compound; space group; case; method; remark; result; lab value
iron selenide; -; 2D sheet; DFT (PBEsol); doubtful; lowest optical phonon at the zone centre (negative if imaginary) 148.0 cm⁻¹; -
ordered Ga0.8In0.2N; R-3m; -; PBEsol0; -; calculated band gap 2.38 eV; Ga0.8In0.2N (alloy, P63mc): band gap 2.66 eV (film, 45 nm, band-edge photoluminescence peak)